When L12 LuAl3 (Pm-3m) (on the lattice of LuGa3) is calculated with r2SCAN meta-GGA, the incompressibility is 87 GPa.

When Sn3Ge5C2 (Imm2) is calculated with MACE-MPA-0 (machine-learned potential), the incompressibility is 71 GPa.

When rock-salt CrN (Fm-3m) is calculated with MACE-MPA-0 (machine-learned potential) (remark: not the ground state), the incompressibility is 145 GPa. Measurements on CrN (Fm-3m) find a bulk modulus of 257 GPa (powder, 300 K, synchrotron X-ray diffraction in a large-volume press).

When ordered VSi0.5Ge1.5 (Amm2) is calculated with PET-OMat-S (machine-learned potential), the incompressibility is 141 GPa.

We ran PET-OMAD-S (machine-learned potential) on NbW2CN2 (P-6m2) and found that its incompressibility is 347 GPa.

We ran DFT-LDA on TiN (Fm-3m) (on the lattice of ZrN) and found that its incompressibility is 90 GPa. Experimentally, unstrained TiN (cubic, Fm-3m) has a bulk modulus of 325 GPa.

When Ruddlesden-Popper Sr2TiO4 (I4/mmm) is calculated with DFT (PBEsol), the incompressibility is 138 GPa.

When ThPd4Al8 (I4/mmm) (on the lattice of ThCu4Al8) is calculated with DFT (PBEsol), the incompressibility is 173 GPa.

We ran PET-OMat-S (machine-learned potential) on Fe3PtCo2 (P4/mmm) and found that its incompressibility is 189 GPa.

When Cu2CrO4 (C2/c) is calculated with MACE-MPA-0 (machine-learned potential), the incompressibility is 148 GPa.

We ran PET-OMat-S (machine-learned potential) on α-GaN and found that its incompressibility is 171 GPa. Experimentally, it has a bulk modulus of 180 GPa.

We ran MACE-MPA-0 (machine-learned potential) on Ti2PtPdSi4 (Pm) (remark: doubtful: it relaxed to a cell whose proportions differ from the given one's by over 8%) and found that its incompressibility is 110 GPa.

When SbNbSe4 (P-6m2) is calculated with rVV10, the incompressibility is 38 GPa.

We ran DFT (PBE) on Hf2TiMoSi4 (Pmmm) and found that its incompressibility is 137 GPa.

We ran MACE-MPA-0 (machine-learned potential) on In2AlP2As (P3m1) and found that its incompressibility is 72 GPa.

When Zr2Ir3Pt3B2 (P4mm) is calculated with MACE-MPA-0 (machine-learned potential) (remark: doubtful: it relaxed to a cell whose proportions differ from the given one's by over 8%), the incompressibility is 223 GPa.